## Br6Rb2Zr(111) (#225), 18.4 Å slab
HSE06 results
calculated smallest direct gap: 3.997 eV

## HgZn4S2Te3 (Cm), (010) surface, 6.2 Å film
HSE06 results
calculated smallest direct gap: 2.483 eV

## La2Se3 (P21/m), (010) surface, 10.6 Å film
HSE06 results
calculated smallest direct gap: 2.093 eV
observed: bulk La2Se3 (I-43d): band gap = 2.3 eV

## Y2PdAs2 (P63mc), (11-20) surface, 8.5 Å film
HSE06 results
calculated smallest direct gap: 0.674 eV

## AgIn2NaTe4(100) (#121), 6.4 Å slab
PBEsol+D3(BJ) results
calculated smallest direct gap: 0.905 eV

## HgKS(001) (#12), 21.3 Å slab
PBE0@PBE results
calculated smallest direct gap: 2.539 eV

## InTe (#166), 2D slab, 3-layer stack
vdW-DF2 results
remark: doubtful: the gap is so narrow that the bands may be crossed or inverted
calculated smallest direct gap: 0.227 eV
observed: InTe (P63/mmc): band gap = 2.1 eV (film, 1 layer, scanning tunnelling spectroscopy)

## wurtzite-stannite Ag2S4SiZn
optB88-vdW results
calculated smallest direct gap: 1.464 eV
observed: Ag2S4SiZn (monoclinic, Pc): band gap = 3.28 eV (direct)

## O7P2Zr(001) (#58), 10.9 Å slab
TASK results
calculated smallest direct gap: 3.956 eV

## Cl4HNa5(11-20) (#166), 7.8 Å slab
HSE06 results
calculated smallest direct gap: 4.189 eV

## Al2InN5Sc2(010) (#44), 6.6 Å slab
PBEsol results
calculated smallest direct gap: 1.519 eV

## AsClTe (#156), 2D slab, 2-layer stack
HSE06+D3(BJ) results
calculated smallest direct gap: 1.073 eV
hole mass (harmonic mean over directions): 0.786 m_e

## Cs2F6RuTl(110) (#225), 13.0 Å slab
HSE06 results
remark: doubtful
calculated smallest direct gap: 2.254 eV

## O6SrTa2, (010) slab, about 8 Å thick, orientation given in the ordered crystal's axes, with vanadium in place of the outermost tantalum
HSE06 results
calculated smallest direct gap: 4.111 eV

## C3Ca3Se(11-20) (#187), 10.1 Å slab
HSE06 results
calculated smallest direct gap: 1.207 eV

## In2O3 (R-3), (11-20) surface, 8.3 Å film
HSE06 results
calculated smallest direct gap: 2.446 eV
observed: bulk In2O3 (Ia-3): band gap = 2.7 eV

## Bi2F8Zn (#12)
r2SCAN+D3(BJ) results
calculated smallest direct gap: 5.254 eV

## Cl2IK3(11-20) (#164), 6.9 Å slab
HLE16 results
calculated smallest direct gap: 4.495 eV

## HfO2(001) (#60), 10.4 Å slab
HSEsol+SOC results
calculated smallest direct gap: 5.132 eV
observed: bulk HfO2 (monoclinic, P21/c): smallest direct gap = 5.61 eV (powder, 300 K, diffuse reflectance)

## thortveitite-type Ca2As2O7 (C2/m), (110) surface, 16.6 Å film
HISS results
remark: doubtful: the cells may differ in a second way, such as a distortion that only some of them made, so their differences needn't come from the stated change
calculated smallest direct gap: 6.693 eV

## Hg3Te5Zn2(100) (#5), 10.0 Å slab
HISS results
calculated smallest direct gap: 2.296 eV

## CdS (R3m), (11-20) surface, 4.1 Å film
HSE06 results
calculated smallest direct gap: 3.243 eV
observed: bulk CdS (wurtzite, P63mc): band gap = 2.42 eV (at Γ)

## B2CS(110) (#122), 5.8 Å slab
LDA results
calculated smallest direct gap: 1.301 eV

## BeS2Zn(110) (#122), 7.2 Å slab
r2SCAN+D3(BJ) results
calculated smallest direct gap: 3.985 eV